| Formula | Space group | System | Theory | Remark | Result | measured |
|---|---|---|---|---|---|---|
| rhombohedral manganese telluride (MnTe) | R-3m | - | vdW-DF-cx | - | largest spin moment on one atom 4.175 μB | MnTe (hexagonal NiAs type, P63/mmc): ordered moment = 4.8 μB (for Mn, neutron diffraction) |
| PtGe | P63mc | - | DFT-PBEsol | - | density of states within about 0.2 eV of the Fermi level 0.419 states/eV per atom; mean Fermi velocity 3.911 10⁵ m/s; energy relative to the Pnma structure 293.0 meV/atom | - |
| orthorhombic PtMg3Se2Te2 | Pmmm | - | DFT-PBEsol | - | formation energy -0.65 eV/atom | - |
| La3ScAg4 | Im-3m | - | optB88-vdW | - | calculated band gap 0.00 eV | - |
| InSb2Ga3N6 | P31m | - | PET-OMat-S (machine-learned potential) | without LO-TO splitting | highest zone-center phonon frequency 659 cm-1 | - |
| zincblende Si0.5Ge0.5 | - | - | DFT-PBE | doubtful: it includes the strain energy of another functional's geometry | energy relative to the Cm structure -7.72 meV/atom | - |
| RuCuAl | F-43m | +3% biaxial strain in the (111) plane | RPBE | - | energy relative to the unstrained cell 5.876 meV/atom | - |
| rhombohedral GaIn2ScO6 | R3 | - | DFT (LDA) | - | mean electron effective mass 0.26 m_e | - |
| CaC2-type barium peroxide | - | +1.8% shear strain between [001] and [100] | PBEsol+D3(BJ) | - | hole mass (harmonic mean over directions) 3.080 m_e | - |
| orthorhombic NiIrSi2 | Pmn21 | - | PET-OMat-S (machine-learned potential) | - | bulk modulus 186 GPa | - |
| tetragonal WSnYbO6 | P4mm | at 9 GPa | DFT-PBEsol | doubtful; 4f levels left out | calculated band gap 0.00 eV | - |
| ScAlGeO | R-3m | - | DFT (r2SCAN) | - | volume 16.2 Å³/atom | - |
| Co5Ag6Cu | P3m1 | - | PET-OMat-S (machine-learned potential) | - | formation energy 0.27 eV/atom | - |
| orthorhombic Ge2SnTiO6 | Pmm2 | - | DFT-PBE | - | formation energy -1.68 eV/atom | - |
| tetragonal NiCoFe2 | P4/mmm | - | DFT (r2SCAN) | - | density of states within about 0.2 eV of the Fermi level 0.883 states/eV per atom; spin polarisation near the Fermi level -69.54 %; largest spin moment on one atom 3.062 μB | - |
| Al2BP3 | P3m1 | on the lattice of Ga2BP3 | DFT-PBEsol | - | calculated band gap 0.84 eV | - |
| normal spinel magnesium orthotitanate | - | - | DFT-PBE | - | static dielectric constant 10.3 | static permittivity = 16 (ceramic) |
| rhombohedral AlMg | R-3m | -3% uniaxial strain along [1-100], other dimensions held | PET-OMat-S (machine-learned potential) | without LO-TO splitting | highest zone-center phonon frequency 291 cm-1 | - |
| monoclinic ordered WSe1.75Te0.25 | Cm | - | DFT (LDA) | - | hole mass (harmonic mean over directions) 0.918 m_e | - |
| tetragonal SnTiO4 | P-4m2 | - | DFT-PBE | - | volume 11.0 Å³/atom | - |
| trigonal Au6Cs4S5 | P31m | +1% uniaxial strain along [0001] | HSE06@PBE | - | calculated band gap 3.12 eV | - |
| Ta5MoN6 | P-6m2 | +2.4% biaxial strain in the (0001) plane | DFT (r2SCAN) | - | volume 11.1 Å³/atom | - |
| rhombohedral Al2LuBO6 | R32 | - | MACE-MPA-0 (machine-learned potential) | without LO-TO splitting | highest zone-center phonon frequency 887 cm-1 | - |
| Janus SnSSe | P3m1 | P3m1 order with 50% unlike pairs | DFT (LDA) | doubtful: it includes the strain energy of another functional's geometry | energy relative to the P3m1 order with 40% unlike pairs 0.441 meV/atom | - |